Simulation summary

zircon-type ScVO₄ in I4₁/amd, #141 by DFT (PBE) => volume 12.0 Å³ per atom [lab value: volume = 11.72 Å³/atom (diffraction)]
yttrium cobalt boride (YCo₄B₄) in P4₂/nmc, #137 by DFT (PBEsol) => volume 9.4 Å³ per atom
copper manganese telluride (Cu₃MnTe₄) in P4̄3m, #215 by r2SCAN meta-GGA => formation energy -0.19 eV per atom
PbMn₂OF₄ in Imm2, #44 by r2SCAN+U => formation energy -2.50 eV per atom